First-principles data

Within HSE06, alpha-magnesium sulfate is found to have a computed smallest direct band-gap energy Eg,dir of 7.87 eV. orthorhombic Tl4SeI2(110) (Pbam, No. 55) was studied in r2SCAN+rVV10, where its surface formation energy equals 0.22 J m⁻². Within r²SCAN, K2LiBO3 (C2) is found to have a bulk modulus K of 49 GPa. trigonal yttrium oxysulfide was studied in r²SCAN, where its cell volume per atom equals 16.4 A^3/atom. The (001) surface of C18S2F10 (P-1) was studied in r2SCAN+D4, where its E_vac − E_VBM equals 6.03 eV. anti-PbCl2-type rubidium sulfide(011) was studied in r²SCAN, where its surface formation energy equals 0.24 J m⁻². ullmannite-type IrSbSe was studied in HSE06, where its computed smallest direct band-gap energy Eg,dir equals 2.06 eV. triclinic NaSrP3O9·3H2O (P-1, No. 2) was studied in r2SCAN0, where its magnetic moment per atom equals 0.00 Bohr magnetons per atom. Ga3AlN4 (Pm) was studied in HSE06, with r2SCAN's spin-orbit correction, where its computed energy gap of the cell's light-absorbing material equals 3.72 eV. Experimentally, Ga3AlN4 (alloy, P63mc) has a band gap of 3.95 eV (film, 106 nm, 300 K, spectroscopic ellipsometry). monoclinic Rb2TeSe4 (C2/m, No. 12) was studied in r2SCAN+rVV10, where its calculated density equals 4.55 g/cm3 and its cohesive energy of the solid equals 2.88 eV/atom. orthorhombic Ca2Al2Sn2O9 (Pbcn, No. 60) was studied in r2SCAN+rVV10, where its magnetic moment per atom equals 0.00 Bohr magnetons per atom. Within r²SCAN, K2NiF4-type Ba2RuO4 (I4/mmm, No. 139) is found to have a cell volume per atom of 15.3 A^3/atom. Within r2SCAN+rVV10, orthorhombic Na2SiP2(211) (Ibam, No. 72) is found to have a surface formation energy of 0.53 J m⁻². Within r²SCAN, cubic NaFeAlH6(331) (F-43m, No. 216) (spin polarization neglected) (remark: perhaps lowered by a distortion) is found to have a surface formation energy of 0.20 J m⁻². Within r²SCAN, cubic LiTiCoSi (F-43m, No. 216) is found to have a bulk modulus K of 163 GPa. cubic magnesium orthogermanate (Mg2GeO4) (Fd-3m, No. 227) was studied in r2SCANh, where its heat of formation equals -2.58 eV/atom. Within r2SCAN+rVV10, orthorhombic Rb6Au2Se (Immm, No. 71) is found to have a bulk modulus K of 12 GPa. cubic BiCu6O8Br (Fm-3m, No. 225) was studied in r2SCAN+U, where its bulk modulus K equals 151 GPa. The (0001) surface of trigonal magnesium antimonide (Mg3Sb2) (P-3m1, No. 164) was studied in r²SCAN, where its surface formation energy equals 0.41 J m⁻². cubic Laves phase HfCo2 was studied in r²SCAN, where its cell volume per atom equals 13.6 A^3/atom. Experimentally, HfCo2 (Fd-3m) has a volume of 13.68 Å³/atom (diffraction). monoclinic Y2RuGe2 (C2/m, No. 12) (u: 4.0, double counting: fixed, bands: r2scan, kelvin: 600) was studied in r2SCAN+DMFT at 600 K with U = 4 eV and a fixed double counting, paramagnetic, where its energy gap from paramagnetic DMFT equals 0.0 eV, its DMFT mass enhancement equals 1.04, its Sommerfeld constant per formula unit calculated within DMFT equals 7.3 mJ/(mol K²), its largest screened local moment along one axis from paramagnetic DMFT equals 0.07 Bohr magnetons and its largest DMFT instantaneous local moment m_inst along the spin quantisation axis equals 1.476 Bohr magnetons. Ti3Os (Fm-3m) was studied in the RPA on formation and cohesion (on r2SCAN's orbitals) (remark: from hcp Ti), where its RPA-calculated E_form equals -0.256 eV/atom. tetragonal Hf4Fe4Ge7 (I4/mmm, No. 139) was studied in r2SCAN with spin-orbit coupling in second variation, where its magnetic anisotropy energy density K calculated with the r²SCAN functional equals 2.455 MJ/m³, its magnetic anisotropy energy (MAE) per magnetic atom calculated with the r²SCAN functional equals 0.882 meV and its μ_orb of the most magnetic atom (r2SCAN) equals 0.087 Bohr magnetons. Within r²SCAN, pyrochlore Tb2Zr2O7 is found to have a modulus of rigidity of 98.3 GPa and a Young's modulus E of 250 GPa.